DFT results

formula & symmetry & system & theory & remark & result & lab value \\
\hline
calcium lanthanum selenide CaLa₃Se₄ & Cmmm & - & optB88-vdW & - & calculated band gap 0.00 eV & - \\
cadmium zinc telluride Cd₂Zn₅Te₇ & R3m & - & OFR2 & - & calculated band gap 1.04 eV & - \\
La₂SrTe₂F₄ & I4/mmm & - & HSE06 & - & volume 21.1 Å³ per atom & - \\
CsRbCd2Bi2 & P4mm & - & r²SCAN & - & volume 38.1 Å³ per atom & - \\
indium gold antimonide InAu₂Sb & P1̄ & - & HSE06 & doubtful: it includes the strain energy of another functional's geometry & energy relative to the Pm order -1.021 meV/atom & - \\
SnSi3O8 & Immm & -2.25% uniaxial strain along [100], other dimensions held & r²SCAN & - & mean electron mass 0.38 electron masses & - \\
Co4Ag & R-3m & - & PBEsol & - & volume 11.8 Å³ per atom & - \\
C₂H₁₈HgN₂O₁₂S₂ & P1̄ & at a pressure of 1 GPa & r2SCAN+rVV10+SOC & - & volume 8.6 Å³ per atom & - \\
cobalt aluminum germanide Co₄Al₃Ge & Pmmm & -1% axial strain in the [001] direction & r²SCAN & - & density of states within about 0.2 eV of the Fermi level 0.378 states/eV per atom; spin polarisation near the Fermi level 55.76 %; largest spin moment on one atom 0.617 μB & - \\
Cr₂SbTe₆ & P3̄1m & - & HSEsol & - & largest spin moment on one atom 3.121 μB & - \\
Mn-Fe-Al compound Mn₃FeAl₄ & P4/mmm & - & PBEsol & - & density of states within about 0.2 eV of the Fermi level 0.748 states/eV per atom; spin polarisation near the Fermi level -50.92 %; largest spin moment on one atom 2.017 μB; magnetocrystalline anisotropy (positive for an easy axis) 0.100 meV/atom; magnetocrystalline anisotropy per volume (positive for an easy axis) 1.307 MJ/m³; orbital moment of the most magnetic element 0.044 μB & - \\
Bi3O4I & P4/mmm & - & DD-RSH-CAM & - & calculated smallest direct gap 2.843 eV & - \\
nickel phosphorus trisulfide & C2/m & +2% axial strain in the [100] direction & rev-vdW-DF2 & - & volume 18.3 Å³ per atom & - \\
ZrBaGeO₅ & C2/c & - & r²SCAN & - & lattice constant a 7.158 Å; lattice constant b 9.602 Å; lattice constant c 7.642 Å; density 5.255 g/cm³; mean distance to the nearest neighbour 1.930 Å; β of the conventional cell 113.5 ° & - \\
calcium vanadium oxide Ca₂V₃O₈ & C2/m & biaxially strained by +0.75% in the (001) plane & HSE06 & - & net moment 0.23 μB per atom & - \\
Li8Cu & C2/m & - & r²SCAN & - & density of states within about 0.2 eV of the Fermi level 0.395 states/eV per atom & - \\
yttrium iron carbide YFeC₂ & P4/nmm & - & PET-OMat-S (machine-learned potential) & - & energy of formation -0.27 eV per atom & - \\
Sr-Cu-Ga compound SrCu₂Ga₂ & P4/nmm & - & PBEsol & - & volume 18.3 Å³ per atom & - \\
In2GaAlSb4 & Amm2 & +0.5% biaxial strain in the (001) plane & PBEsol & - & energy relative to the unstrained cell 0.321 meV/atom; mean in-plane stress, positive in tension 0.335 GPa & - \\
ZrTiCN & P4mm & - & HSE06 & - & density of states within about 0.2 eV of the Fermi level 0.174 states/eV per atom & - \\
magnesium cadmium mercury telluride MgCdHg₂Te₄ & R3m & - & HSE06 & - & volume 34.9 Å³ per atom & - \\
HgCu₂GeS₂Te₂ & Fmm2 & - & r²SCAN & - & volume 24.2 Å³ per atom & - \\
manganese tungsten oxide Mn₃WO₆ & R3̄ & -1.5% axial strain in the [112̄0] direction & GW (G0W0@r2SCAN) & not the ground state & calculated band gap 2.07 eV & - \\
SnZnCu₂SSe₃ & P1 & - & r2SCAN0 & - & calculated smallest direct gap 1.790 eV & Cu2ZnSn(S0.25Se0.75)4 (alloy, kesterite, I-4): optical gap = 1.1 eV (film, solar cell absorber, S/(S+Se) ratio by EDS, external quantum efficiency) \\
C₆H₄ClN₃ & P1̄ & - & r2SCAN+D3(BJ) & - & volume 10.4 Å³ per atom & volume = 10.63 Å³/atom (100 K, diffraction) \\
Co-Pt-Ni compound CoPt₂Ni₉ & P4/mmm & -1.6% axial strain in the [100] direction & r²SCAN & - & volume 11.4 Å³ per atom & - \\
PbGe₁₄Si & P3m1 & - & r²SCAN & - & volume 23.6 Å³ per atom & - \\
InAl5As3P3 & P3m1 & -0.75% uniaxial strain along [11-20] & GLLB-SC & doubtful & mean electron mass 0.34 electron masses & - \\
germanium antimonide & Pmna & - & HSE06 & - & volume 23.9 Å³ per atom & - \\
ZrSeTe & C2/m & +1.6% axial strain in the [010] direction & rev-vdW-DF2 & - & density of states within about 0.2 eV of the Fermi level 0.162 states/eV per atom; energy relative to the unstrained cell 1.510 meV/atom; uniaxial stress, positive in tension 1.167 GPa & - \\
W-Cr-Co compound WCrCo & Imma & - & PET-OMat-S (machine-learned potential) & - & volume 12.5 Å³ per atom & - \\
yttrium copper germanide Y₃Cu₄Ge₄ & Immm & - & r2SCAN+rVV10 & doubtful: it includes the strain energy of another functional's geometry & energy of formation -0.72 eV per atom & - \\